1. TiO2 (I4/m), niobium substitutional on titanium, 1 out of 12: r²SCAN substitutional energy 1.21 eV
2. Pt2GeSi (Pmc21), (010) surface, 6.1 Å film: GGA-PBE mean nearest-neighbour (NN) spacing 2.386 Å, film thickness t from the outermost nuclear positions 4.512 Å, minimum interatomic distance 2.328 Å
3. MoSSe (P63mc), ultrathin sheet, 4-layer: PBE+D3(BJ) (remark: doubtful) work function Φ 5.78 eV
4. 3R-MoS2 (R3m): DFT-LDA mean atomic volume 16.8 Å3/atom [experiment: volume 17.73 Å³/atom (diffraction)]
5. Ge2SSe (Pm), arsenic substitutional on selenium (site 2 of 3), with 12.5% arsenic: r2SCAN+rVV10 computed largest energy gap near the Fermi level 0.883 eV, computed highest occupied to lowest unoccupied eigenvalue gap 0.000 eV [experiment: undoped Ge2SSe (alloy, Pnma): band gap 1.28 eV (optical absorption)]
6. Nb4Si3C (Pm-3m): GGA-PBEsol average DOS within approximately ±0.4 eV of the Fermi level 0.590 states/eV per atom
7. SnO2 (0001) (P3221), t_film = 10.6 Å: GGA-PBE IP 7.45 eV [experiment: SnO2 (P42/mnm): ionisation energy 8.6 eV]
8. CsRbSe (100) (P4/nmm), t_film = 5.7 Å: GGA-PBEsol specific surface energy 0.18 J m-2
9. TaSi2, (001)-oriented slab, ~8 Å thick, outermost Si replaced by Al: PBE+SOC average DOS within approximately ±0.2 eV of the Fermi level 0.279 states/eV per atom
10. In5GaAlN7 (R3m), neutral N vacancy (site 4 of 7), 42-atom cell: GGA-PBE average outward breathing displacement of the defect's nearest neighbours -0.040 Å, maximum host-atom displacement Δr_max 0.191 Å
11. ZrSnS4 (P2/m), ultrathin sheet, 1-layer-thick film: HSEsol computed E_gap 1.01 eV
12. HfNi3 (P63/mmc), (0001) surface, 8.6 Å film: GGA-PBE specific surface energy 2.02 J m-2
13. InGaSe2 (P3m1), germanium substitutional on gallium (site 4 of 4), with 25% germanium: HSE03 (remark: doubtful) total spin magnetic moment of the cell 0.041 Bohr magnetons, largest local spin magnetic moment μ_spin 0.011 Bohr magnetons
14. MgCdZnO3 (Cm), Al substituting for Zn, 1 in 6: GGA-PBEsol (remark: doubtful) substitutional energy -3.56 eV
15. HfPtSe2Te2 (P3m1), neutral tellurium interstitial, 24-atom host supercell: optB88-vdW average DOS within approximately ±0.4 eV of the Fermi level 0.327 states/eV per atom
16. InGa2AlAs4 (11-20) (R3m), t_film = 8.3 Å: GGA-PBE computed E_gap 1.15 eV
17. CdAlInTe4 (I-4), neutral vacancy on the cadmium sublattice, 35-atom host supercell: GGA-PBE (remark: doubtful) total spin magnetic moment of the cell 0.208 Bohr magnetons, largest local spin magnetic moment μ_spin 0.023 Bohr magnetons
18. NbMoGe4 (Pmc21), tin substitutional on germanium (site 1 of 4), with 6.25% tin: DFT-LDA average DOS within approximately ±0.4 eV of the Fermi level 0.388 states/eV per atom
19. NiFe (110) (P4/nmm), t_film = 3.5 Å: DFT-LDA average DOS within approximately ±0.2 eV of the Fermi level 1.340 states/eV per atom, spin polarization near EF -75.07 %, largest local spin magnetic moment μ_spin 2.924 Bohr magnetons
20. InGa2AlP4 (Amm2): r²SCAN formation energy per atom -0.52 eV/atom
21. MoCu2Rh (P-6m2): DFT-LDA average DOS within approximately ±0.4 eV of the Fermi level 0.837 states/eV per atom
22. ZrTiSi4 (Amm2): GGA-PBEsol mean atomic volume 15.1 Å3/atom
23. MgZnO2 (P3m1), neutral vacancy on the magnesium sublattice (site 3 of 3), 36-atom supercell, elemental reference states: MACE-MPA-0 (machine-learned potential) ΔEf 7.08 eV
24. wurtzite GaP (P63mc), (10-10) surface, 13.5 Å film: HSE06@PBE computed Eg^dir 2.277 eV [experiment: GaP (P63mc): band gap 2.19 eV (nanostructure, film, 10 K, photoluminescence excitation)]